[BEEF-vdW] NiAgSe3 in C2/m, (010) surface, 5.8 Å film: WF = 5.54 eV
[HSE06] Sc₄Ni₂GaGe₄ in No. 12, (110) face, 11.4 Å thin film: computed energy band gap = 0.00 eV
[HISS+SOC] SrOs₂O₆ in No. 162, (101̄1) face, 10.2 Å thin film: CBM depth below vacuum = 4.71 eV
[PBEsol] H₈CdCuO₄Cl₄ in No. 2: cell parameter a = 3.985 Å, cell parameter along the b axis = 6.979 Å, lattice parameter c = 8.427 Å
[GAM] Föppl-structure dilithium peroxide, point defect Mg(Li) (site 2 of 2), 1 in every 16 substituted: substitution energy E_sub = 0.31 eV
[r2SCAN+D3(BJ)] Nb₂W₂S₅Te₃ in No. 6, vanadium dopant on a Nb site (4-fold site), 1 in every 4 substituted: average DOS within approximately ±0.4 eV of the Fermi level = 0.270 states/eV per atom, spin polarization near EF = -8.11 %, M_tot per cell = 2.395 Bohr magnetons, maximum site-projected spin moment = 1.494 Bohr magnetons
[r2SCAN] Heusler TiCo₂Al: average DOS within approximately ±0.4 eV of the Fermi level = 0.347 states/eV per atom, spin polarization near EF = 85.23 %, maximum site-projected spin moment = 0.818 Bohr magnetons [experiment: ordered moment = 0.35 μB (for Co)]
[r2SCAN] Sr₃Cu₂Zn₂As₄ in No. 164, neutral point defect Cu(As) (3-fold site), 33-atom supercell: average outward relaxation of the first-neighbor shell around the defect = -0.017 Å, largest displacement magnitude among host-lattice atoms = 0.032 Å
[PBEsol] TiTa₄Mo₅ in No. 123, (110) face, 4.5 Å thin film: E_surf = 2.90 J/m2
[PBEsol] MgMn₂F₆ in No. 148, (0001) face, 5.1 Å thin film: CBM depth below vacuum = 3.36 eV
[HSEsol] Ca3PdIn3Ge2 in P31m, Al substituting for Ge, 1 in 6: average DOS within approximately ±0.4 eV of the Fermi level = 0.304 states/eV per atom
[PBEsol] HgGeS, thin film exposing the (112̄0) face, about 9 Å thick, with tin in place of the outermost germanium: CBM depth below vacuum = 4.03 eV
[PBEsol] LaV₂Si₂C in No. 123, point defect Pb(Si), 1 in every 8 substituted: average DOS within approximately ±0.4 eV of the Fermi level = 0.664 states/eV per atom
[r2SCAN+SOC] Cs2MgBr4 in I4/mmm, (100) surface, 13.4 Å film: CBM depth below vacuum = 1.72 eV
[r2SCAN] Sc₂Pt₉Ni in No. 123, point defect Ag(Pt) (site 1 of 4), 1 in every 18 substituted: average DOS within approximately ±0.4 eV of the Fermi level = 0.741 states/eV per atom, spin polarization near EF = -8.08 %
[r2SCAN+SOC] SrPtGa in No. 194, point defect Cd(Ga), 1 in every 8 substituted: substitution energy E_sub = 0.73 eV
[r2SCAN] TaRe₃S₄Te₄ in No. 160, point defect As(Te) (next to 3 Re), 1 in every 16 substituted: average DOS within approximately ±0.4 eV of the Fermi level = 0.394 states/eV per atom
[r2SCAN] CuZnCdInS4 in I-4: VRH shear modulus G = 25.82 GPa, E_VRH = 69.14 GPa, highest zone-center phonon frequency of the computed cell = 321.7 cm^-1, mixing enthalpy with respect to I4̄2m CuCd₂InS₄ and I4̄2m CuZn₂InS₄ = -0.162 meV per atom, VRH Poisson's ratio = 0.339, polycrystalline longitudinal elastic wave velocity vl = 4.782 km s⁻¹
[PBEsol] NbW₃Al₂N₆ in No. 146: elastic tensor component C33 = 521.2 GPa, elastic tensor component C44 = 15.66 GPa, VRH Poisson's ratio = 0.415
[r2SCAN+SOC] SrYZn₂Ga₂ in No. 164, (112̄0) face, 4.4 Å thin film (remark: doubtful: it includes the strain energy of another functional's geometry): E_surf = 1.13 J/m2
[optB88-vdW] BaMg5Ga2 in Immm, (100) surface, 11.2 Å film: average DOS within approximately ±0.2 eV of the Fermi level = 0.498 states/eV per atom
[PBEsol] NbVW2O10 in C2: net magnetization = 0.14 μB per atom
[r2SCAN] NiV2O6 in C2/c: maximum site-projected spin moment = 1.654 Bohr magnetons
[PBEsol] sodium carbodiimide in No. 12, (100) face, 14.2 Å thin film: E_surf = 0.60 J/m2
[HSE06] tantalum disulphide in No. 166, point defect Mn(Ta), 1 in every 8 substituted (remark: doubtful): M_tot per cell = 4.832 Bohr magnetons
[LDA] Pd3Au4Bi in I4/mmm: average DOS within approximately ±0.4 eV of the Fermi level = 0.510 states/eV per atom
[r2SCAN] NbMo₅ in No. 12: cell parameter a = 7.770 Å, cell parameter along the b axis = 4.489 Å, lattice parameter c = 5.493 Å, D_calc = 9.927 g/cm3, average nearest-neighbor distance ⟨dNN⟩ = 2.735 Å, mean Nb–neighbor distance (8 nearest neighbors) = 2.752 Å
[r2SCAN] CaMg₂Au₂ in No. 139, point defect Cd(Mg), 1 in every 10 substituted: average DOS within approximately ±0.4 eV of the Fermi level = 0.413 states/eV per atom
[HSE12] CsCaSbCl₆ in No. 149, (112̄0) face, 3.5 Å thin film: computed direct band gap = 3.642 eV
[rev-vdW-DF2] Ag₂CrBr₆ in No. 148, 2D sheet, 2 ML: WF = 6.42 eV
[HSE06] Yb₃Co in No. 62, (100) face, 7.1 Å thin film: WF = 2.51 eV
[PBEsol] CuAl₇ in No. 1, neutral point defect Va(Al) (next to 11 Al and 1 Cu), 32-atom supercell: average DOS within approximately ±0.4 eV of the Fermi level = 0.357 states/eV per atom